Computed values

formula	symmetry	case	theory	remark	result	experiment
Fe13Co3	P4/mmm	-3% biaxial strain parallel to (001)	DFT-PBE	doubtful	density of states within about 0.4 eV of the Fermi level 0.683 states/eV per atom	-
Cu2MnSn	Cmcm	-2.25% biaxial strain parallel to (100)	DFT (r2SCAN)	-	lattice constant a 5.826 Å; lattice constant b 9.459 Å; lattice constant c 4.263 Å; density 8.503 g/cm³; mean distance to the nearest neighbour 2.638 Å; shortest distance from Cu to its first shell of neighbours 2.607 Å	-
NbTiSe3Te	P3m1	+1.5% biaxial strain in the (0001) plane, other dimensions held	rev-vdW-DF2	-	density of states within about 0.2 eV of the Fermi level 0.950 states/eV per atom; energy relative to the unstrained cell 4.714 meV/atom; mean in-plane stress, positive in tension 2.279 GPa	-
CuZn2AlSe4	I-42m	-	DFT (r2SCAN)	-	mean electron effective mass 0.13 electron masses	-
tetragonal BaTiO3	P4mm	at 4 GPa	DFT-PBEsol	-	volume 12 Å³ per atom	BaTiO3 (P4mm) at ambient pressure: volume 12.86 Å³/atom (diffraction)
cubic perovskite SrZrO3	-	-	DFT (LDA)	doubtful: it includes the strain energy of another functional's geometry	energy relative to the Imma structure 63.90 meV/atom	-
Ba2TiSnO6	Pmm2	-1.6% axial strain in the [001] direction	PET-OMAD-S (machine-learned potential)	-	volume 13 Å³ per atom	-
Au3TaS2Te2	Cmm2	under biaxial strain of -2.4% in the (010) plane, other dimensions fixed	DFT (r2SCAN)	-	computed smallest direct gap 1.356 eV	-
WCo3PtPd3	P-4m2	-	MACE-MPA-0 (machine-learned potential)	-	formation energy 0.0 eV per atom	-
HfZrN2	P-6m2	-	DFT-PBEsol	-	formation energy -1.9 eV per atom	-
BiSbTe3	-	freestanding sheet	DFT (LDA)	-	computed smallest direct gap 0.968 eV	-
Mg5CuO6	Cm	-	r²SCAN+D3(BJ)-ATM	-	net magnetic moment 0.1 μB per atom	-
GeSn3O8	C2/m	-	HSE06@PBE	-	computed band gap 2.7 eV	-
WSTe	P3m1	-	DFT-PBE	-	density of states within about 0.4 eV of the Fermi level 0.422 states/eV per atom	-
TiCoNiSi6	P3m1	-	DFT-PBEsol	-	lattice constant a 3.661 Å; lattice constant c 10.74 Å; density 4.447 g/cm³; mean distance to the nearest neighbour 2.315 Å; shortest distance from Ti to its first shell of neighbours 2.585 Å; longest distance from Ti to its first shell of neighbours 2.833 Å	-
WTiCN	R3m	-	PET-OMat-S (machine-learned potential)	-	elastic constant C44 144.1 GPa; Poisson's ratio (Hill average) 0.293; longitudinal speed of sound in a polycrystal 6.777 km/s; transverse speed of sound in a polycrystal 3.668 km/s; elastic Debye temperature 562.0 K	-
Pt7NiGe4Si4	Pm	+0.5% biaxial strain in the (001) plane	DFT-PBE	-	density of states within about 0.4 eV of the Fermi level 0.289 states/eV per atom; energy relative to the unstrained cell 0.478 meV/atom; mean in-plane stress, positive in tension 1.061 GPa	-
Li2ClI	Amm2	lattice parameters set to In2ClI values	rev-vdW-DF2	-	computed smallest direct gap 3.215 eV	-
InAlO3	R-3c	-	optB86b-vdW	-	mean electron effective mass 0.29 electron masses	-
corundum-type In2O3	-	-	HSE06@PBE	-	computed smallest direct gap 2.640 eV	In2O3 (cubic, Ia-3): band gap 2.8 eV (direct)
Fe5B2Si	I4/mcm	-	DFT-PBEsol	-	density of states within about 0.4 eV of the Fermi level 0.879 states/eV per atom; spin polarisation near the Fermi level -41.26 %; largest spin moment on one atom 2.081 μB	-
Sr2PtSO6	I4/m	-	DFT-PBE	-	formation energy -1.5 eV per atom	-
VMoS5	I4mm	at 2 GPa	DFT-PBE	-	change in volume -3.582 %	-
SiGe	P63/mmc	-	DFT-PBEsol	doubtful	density of states within about 0.2 eV of the Fermi level 0.351 states/eV per atom	-